Calculated properties

According to r²SCAN+rVV10, trigonal VCo₂NiSi₅ (space group P3m1) has a mean atomic volume of 13 Å³/atom. According to PBEsol, NaLiMnBr2Cl2 (space group Pm) has a mean atomic volume of 23 Å³/atom. At the MACE-MPA-0+D3(BJ) (machine-learned potential) level, rhombohedral Li₂SeI₆ (space group R-3) shows a mean atomic volume of 33 Å³/atom. According to HSE06, Sc3AlN4 (space group P-43m) has a mean atomic volume of 13 Å³/atom. According to Stillinger-Weber (force field), monoclinic Cd₂ZnS₂Te (space group Cm) has a mean atomic volume of 26 Å³/atom. At the HSE06 level, tetragonal TaTi₂WMo₂ (space group P4/mmm) shows a mean atomic volume of 16 Å³/atom. According to r²SCAN+D3(BJ)-ATM, tetragonal K₂CdGeO₄ (space group I-4) has a mean atomic volume of 16 Å³/atom. At the PBEsol level, double perovskite barium holmium niobate shows a mean atomic volume of 15 Å³/atom. According to HSE06, orthorhombic ordered Ga₀.₄Al₀.₆P₀.₈As₀.₂ (space group Imm2) has a mean atomic volume of 21 Å³/atom. According to r2SCAN, Rb4GaI5 (space group I4) has a mean atomic volume of 48 Å³/atom. According to PET-OMat-S (machine-learned potential), monoclinic PbGe₃SSe₃ (space group Cm) has a mean atomic volume of 25 Å³/atom. At the PBEsol level, TiTaW2 (space group F-43m) shows a mean atomic volume of 16 Å³/atom. According to HSE06, tetragonal Tl₂SeI₄ (space group I4/mmm) has a mean atomic volume of 44 Å³/atom. According to r²SCAN+rVV10, trigonal RhPCl₂ (space group P3m1) has a mean atomic volume of 20 Å³/atom. According to PBEsol, orthorhombic Co₂Rh₃NiAl₆ (space group Immm) has a mean atomic volume of 12 Å³/atom. At the PET-MAD-S 1.6 (machine-learned potential) level, tetragonal ordered Sn₀.₂Ge₀.₈Se₀.₆Te₀.₄ (space group I4mm) shows a mean atomic volume of 26 Å³/atom. According to BEEF-vdW, hexagonal MoNiP (space group P-62m) has a mean atomic volume of 12 Å³/atom. Measurements on MoNiP (P-62m) find a volume of 12.24 Å³/atom (diffraction). At the SevenNet-0+D3(BJ) (machine-learned potential) level, Sr2Ag2ZrSe3S2 (space group C2/m) shows a mean atomic volume of 24 Å³/atom. According to PBEsol, MgCuZn2Se4 (space group I-42m) has a mean atomic volume of 23 Å³/atom. At the TM level, tetragonal NiPtSi₄ (space group P4/mmm) shows a mean atomic volume of 14 Å³/atom. According to r2SCAN, Mg3V2O8 (space group R-3m) has a mean atomic volume of 11 Å³/atom. According to PBEsol, orthorhombic ZrRuAl (space group Cmcm) has a mean atomic volume of 17 Å³/atom. At the PET-OMat-S (machine-learned potential) level, triclinic In₃Te₂SeS (space group P-1) shows a mean atomic volume of 28 Å³/atom. According to PBEsol, trigonal Ru₅Ni₃ (space group P3m1) has a mean atomic volume of 12 Å³/atom.